* Cs2TeCl4Br2 (space group I4/mmm, tetragonal): PBEsol E_f -1.35 eV/atom
* Zr4RhCu (space group Cmmm, orthorhombic): PBEsol volume per atom 18.7 Å³/atom
* NbSn3S8 (space group P-3m1): PET-OMat-S (machine-learned potential) (remark: doubtful: it includes the strain energy of another functional's geometry) E_f -0.47 eV/atom
* SrCaCd4O6 (space group C2, monoclinic): PBEsol Hill-averaged shear modulus GH 53.85 GPa, E_VRH 141.4 GPa, highest Γ-point phonon frequency of the simulation cell 460.4 cm-1, ΔH_mix relative to SrCa5O6 (C2/m) and SrCd5O6 (C2/m) -8.510 meV per atom, Hill-averaged Poisson ratio 0.313, longitudinal acoustic velocity (polycrystalline average) 5.365 km/s
* Co2NiGa (space group F-43m): r2SCAN-L E_f -0.11 eV/atom
* Sn5Pb4Si3 (space group P3m1, trigonal), on the lattice of Sn5Ge4Si3: r²SCAN mean nearest-neighbor separation 2.552 Å, mean Pb-site bond distance (CN = 4) 2.636 Å
* rock salt scandium nitride, +4.5% uniaxial strain along [111], other dimensions held: PBEsol frequency of the lowest Γ-point optical mode (negative values denote imaginary frequencies) 253.8 cm-1
* SrNiMnZn (space group R3m, rhombohedral): HSE06 E_f -0.06 eV/atom
* MgScZr2N (space group P4/mmm): HSE06 calculated E_gap 0.00 eV
* TaV2MoO6 (space group R3, rhombohedral), at 5 GPa: HSE06 (remark: doubtful) calculated E_gap 1.69 eV
* Cs3RbAu2HCl (space group Pm, monoclinic): HISS longitudinal acoustic velocity (polycrystalline average) 1.947 km/s, transverse wave speed cT in a polycrystalline solid 1.072 km/s, Debye temperature derived from elastic moduli 101.7 K
* InGaPAs (space group Pmm2, orthorhombic), -2.4% uniaxial strain along [001]: PBEsol ΔE vs. the undeformed cell 2.962 meV per atom, uniaxial stress σ (positive in tension) -1.530 GPa
* MgS (space group P63mc), at 10 GPa: PBEsol volume per atom 19.8 Å³/atom; vs experimental value: MgS (Fm-3m) at ambient pressure: volume 17.61 Å³/atom (diffraction)
* Ti6Mo2Cu3Ni (space group I4mm, tetragonal): HSEsol (remark: doubtful: the cell and its end members may not have kept one structure) ΔH_mix relative to Ti3MoCu2 (P4/mmm) and Ti3MoNi2 (P4/mmm) 3.548 meV per atom
* Ta3In (space group P4/mmm): optB88-vdW Debye temperature derived from elastic moduli 277.7 K
* GaAlN2 (space group R-3m, rhombohedral), at 3 GPa: PET-OMAD-S (machine-learned potential) (remark: without LO-TO splitting) ω_max(Γ) 769 cm-1